Computed values

Li2PtSe2 (space group Immm) by r2SCAN+rVV10 → formation enthalpy -0.84 eV atom⁻¹
BiVS2 (space group P63/mmc) by DFT-r2SCAN → formation enthalpy -0.80 eV atom⁻¹
Pt2Si (space group Fm-3m) by DFT-r2SCAN → formation enthalpy -0.76 eV atom⁻¹; vs lab value: Pt2Si (I4/mmm): formation enthalpy = -213.4 kJ/mol
rhombohedral calcium cadmium fluoride CaCdF4 (space group #166) by DFT-r2SCAN → formation enthalpy -3.37 eV atom⁻¹
Ca2MgP2 (space group Cmc21) by r2SCAN+rVV10 → formation enthalpy -1.25 eV atom⁻¹
BeAlB (space group F-43m) by DFT-PBEsol → formation enthalpy -0.05 eV atom⁻¹
beta-AlLiH4 by r2SCAN+rVV10 → formation enthalpy -0.20 eV atom⁻¹; vs lab value: AlLiH4 (P21/c): formation enthalpy = -116.3 kJ/mol (298.15 K)
tetragonal protactinium palladium germanide PaPd2Ge2 (space group #139) by DFT-r2SCAN → formation enthalpy -0.63 eV atom⁻¹
MgMn2As2 (space group P-3m1) by r2SCAN+rVV10 → formation enthalpy -0.54 eV atom⁻¹
rhombohedral scandium gallium oxide ScGa3O6 (space group #146) by DFT-r2SCAN → formation enthalpy -2.48 eV atom⁻¹
monoclinic KPS2 (space group #15) by HSE06+D3 → formation enthalpy -0.82 eV atom⁻¹
rhombohedral lanthanum molybdenum oxide La7Mo7O30 (space group #148) by r2SCAN+U → formation enthalpy -2.84 eV atom⁻¹
hexagonal gold scandium sulfide AuScS2 (space group #194) by r2SCAN+rVV10 → formation enthalpy -1.37 eV atom⁻¹
rhombohedral barium silicide BaSi2 (space group #166) by DFT-r2SCAN → formation enthalpy -0.29 eV atom⁻¹; vs lab value: BaSi2 (Pnma): formation enthalpy = -36.6 kcal/mol (298 K)
orthorhombic cesium silver chloride Cs2AgCl3 (space group #71) by r2SCAN+rVV10 → formation enthalpy -1.74 eV atom⁻¹
monoclinic C2H2O4 (space group #14) by r2SCAN+D4 → formation enthalpy -1.07 eV atom⁻¹; vs lab value: formation enthalpy = -827.5 kJ/mol (powder, 298.15 K, solution calorimetry)
orthorhombic HBr (space group #36) by DFT-HSE06 → formation enthalpy -0.30 eV atom⁻¹
monoclinic tungsten nickel phosphide W3NiP2 (space group #11) by DFT-r2SCAN → formation enthalpy -0.12 eV atom⁻¹
LaRuRhP2 (space group I-4m2) by DFT-r2SCAN → formation enthalpy -1.19 eV atom⁻¹
orthorhombic strontium zinc silicide SrZnSi2 (space group #63) by r2SCAN+rVV10 → formation enthalpy -0.39 eV atom⁻¹
cubic intermetallic LiYPt2 (space group #225) by DFT-r2SCAN → formation enthalpy -0.93 eV atom⁻¹
cubic sodium zinc phosphide NaZnP (space group #198) by r2SCAN+rVV10 → formation enthalpy -0.45 eV atom⁻¹
rhombohedral Rh4Ge3Te5 (space group #146) by DFT-r2SCAN → formation enthalpy -0.39 eV atom⁻¹
PbLaO2Br (space group Cmcm) by DFT-r2SCAN → formation enthalpy -2.47 eV atom⁻¹
H5O2F (space group P21212) by DFT-r2SCAN → formation enthalpy -1.18 eV atom⁻¹
cubic magnesium palladium telluride MgPdTe (space group #216) by DFT-r2SCAN → formation enthalpy -0.74 eV atom⁻¹
orthorhombic CuSe2Cl (space group #24) by r2SCAN+rVV10 → formation enthalpy -0.29 eV atom⁻¹
orthorhombic Sb2S3 by DFT-r2SCAN → formation enthalpy -0.30 eV atom⁻¹; vs lab value: formation enthalpy = -35.7 kcal/mol (291 K)
hexagonal thallium niobium molybdenum sulfide Tl3NbMo2S6 (space group #189) by vdW-DF3-opt2 → formation enthalpy -0.83 eV atom⁻¹
cubic intermetallic ScHfTcPt (space group #216) by DFT-r2SCAN → formation enthalpy -0.88 eV atom⁻¹
monoclinic Pd2O3F2 (space group #12) by DFT-r2SCAN → formation enthalpy -0.76 eV atom⁻¹
cubic lanthanum tin carbide La12Sn4C3 (space group #229) by DFT-r2SCAN → formation enthalpy -0.59 eV atom⁻¹